How well do first-principles methods describe orthorhombic SrPbO3 (Pnma)?

Band gap. Calculations give 1.78 eV with DD-r2SCANH with spin-orbit coupling, 1.65 eV with B3LYP, 1.00 eV with DFT-r2SCAN, 0.82 eV with revTPSS, 1.01 eV with HLE17, on the r2SCAN structure, 1.77 eV with DD-RSH-CAM with spin-orbit coupling, on the r2SCAN structure, 2.08 eV with PBE0, 1.57 eV with G0W0@r2SCAN, 0.82 eV with optB88-vdW, 3.79 eV with CAM-B3LYP, on the r2SCAN structure, 0.88 eV with revPBE+D3, 0.89 eV with DFT (LDA), 0.78 eV with DFT-PBE and 0.90 eV with DFT-PBEsol. In the lab it is 1.76 eV (optical).

Density. Calculations give 7.71 g/cm³ with DFT-r2SCAN, 7.75 g/cm³ with DFT-PBEsol, 7.8 g/cm³ with r2SCAN+rVV10 and 7.82 g/cm³ with DFT-HSE06. Experiment gives 7.79 g/cm³ (orthorhombic distorted perovskite).

Formation energy. Calculations give -1.91 eV/atom with r2SCANh, -1.859 eV/atom with SCAN, -1.707 eV/atom with DFT-HSE06, -1.774 eV/atom with SevenNet-0 (machine-learned potential), -1.977 eV/atom with vdW-DF2, -2.05 eV/atom with DFT (LDA), -1.708 eV/atom with DFT-PBE, -1.803 eV/atom with HSEsol, -1.733 eV/atom with PBE0, -1.811 eV/atom with PBE+D3, -1.821 eV/atom with B3LYP, -1.801 eV/atom with DFT-PBEsol, -1.767 eV/atom with revTPSS and -1.933 eV/atom with DFT-r2SCAN. Measurements give -949.4 kJ/mol, or -1.968 eV/atom (formation enthalpy, powder, 298.15 K, isoperibol solution calorimetry in 6M HCl).

Volume. Calculations give 14.29 Å³/atom with r2SCAN0, 15.97 Å³/atom with BLYP, 14.56 Å³/atom with DFT-HSE06, 14.6 Å³/atom with r2SCAN+rVV10, 15.19 Å³/atom with optB88-vdW, 14.82 Å³/atom with AM05, 15 Å³/atom with PBE+D3, 14.17 Å³/atom with HSEsol, 14.76 Å³/atom with DFT-r2SCAN, 16.32 Å³/atom with vdW-DF2, 14.54 Å³/atom with PBE0, 14.69 Å³/atom with DFT-PBEsol, 14.22 Å³/atom with DFT (LDA) and 15.34 Å³/atom with DFT-PBE. In the lab it is 14.54 Å³/atom (diffraction).